Calculated properties

| Compound | Symmetry | Method | Result | experiment |
|---|---|---|---|---|
| Cs1 Nb1 O6 W1 | Imma, No. 74 | HSE06 | calculated smallest direct band-gap energy Eg,dir 4.34 eV; calculated band-gap energy (incl. SOC) 3.96 eV; calculated smallest same-k valence-to-conduction gap with SOC 4.25 eV | Cs1 Nb1 O6 W1 (alloy, Fd-3m): band gap 3.5 eV (diffuse reflectance) |
| CaNp4O12 | C2/m | HSE06 | calculated smallest direct band-gap energy Eg,dir 2.54 eV | - |